Computed values

When hexagonal SnAg (space group P6/mmm) is calculated with DFT-LDA, the atomic volume is 22.5 Å³/atom.
We ran PET-MAD-S 1.6 (machine-learned potential) on tetragonal Mg3SeTe2 (space group I-4m2) and found that its frequency of the lowest Γ-point optical mode (negative values denote imaginary frequencies) is 53.52 cm-1.
When triclinic C14H12F12I2N2 (space group P-1) (at 2 GPa) is calculated with r2SCAN+D3(BJ), the distance from I to its farthest first-shell neighbor is 2.161 Å and the change in cell volume is -11.96 %.
We ran HISS on tetragonal SnZrBa2O6 (space group P4/mmm) and found that its CBM effective mass is 0.40 m_e.
When monoclinic Ag2Zn2Pt (space group Cm) is calculated with HSE06 hybrid DFT, the formation energy is -0.25 eV per atom.
We ran r2SCAN meta-GGA on rhombohedral Ni2Rh3 (space group R-3m) and found that its average DOS within approximately ±0.2 eV of the Fermi level is 1.324 states/eV per atom, its electron spin polarization in an energy window around EF is -19.94 % and its maximum spin magnetic moment on a single atom is 0.874 μB.
We ran r2SCAN meta-GGA on monoclinic C12H8AgN5Te3 (space group C2) and found that its harmonic mean of the directional hole effective masses is 0.673 m_e.
We ran HSE06 hybrid DFT on Cs2GeCl2At2 (space group I4/mmm) and found that its calculated E_gap is 2.26 eV.
When orthorhombic CuTa (space group Cmcm) is calculated with MACE-MPA-0 (machine-learned potential) (remark: doubtful: it relaxed to a cell whose proportions differ from the given one's by over 8%), the formation energy is 0.08 eV per atom.
We ran r2SCAN+D4 on C4H5F3O3 (space group P-1) (at 6 GPa) and found that its atomic volume is 7.7 Å³/atom. In experiments on C4H5F3O3 (P-1) at ambient pressure, the volume is 9.98 Å³/atom (100 K, diffraction).
When monoclinic magnesium orthostannate (Mg2SnO4) (space group C2/m) is calculated with RS-DDH, the calculated E_gap is 5.14 eV.
When cubic silver (Ag) (space group Im-3m) (at 5 GPa) is calculated with HSE06 hybrid DFT, the atomic volume is 17.0 Å³/atom. Experiment gives Ag (Fm-3m) at ambient pressure a volume of 17.06 Å³/atom (diffraction).
We ran DFT-LDA on trigonal CuYP2Te6 (space group P-31c) (constrained to the YCuP2Se6 lattice) and found that its average DOS within approximately ±0.4 eV of the Fermi level is 0.355 states/eV per atom.
When InSb (space group P-6m2) (on the lattice of InBi) is calculated with AM05, the calculated E_gap is 0.00 eV. Experiment gives unstrained InSb (sphalerite, F-43m) a band gap of 0.18 eV (at Γ).
When W2VS4Se2 (space group P3m1) (spins ferromagnetic) is calculated with SCAN+rVV10, the maximum spin magnetic moment on a single atom is 1.087 μB.
We ran B3PW91 on stannite copper zinc silicon sulfide (space group I-42m) and found that its calculated E_gap is 2.87 eV. As measured, Cu2ZnSiS4 (orthorhombic, wurtzite-derived, Pmn21) has a band gap of 2.94 eV.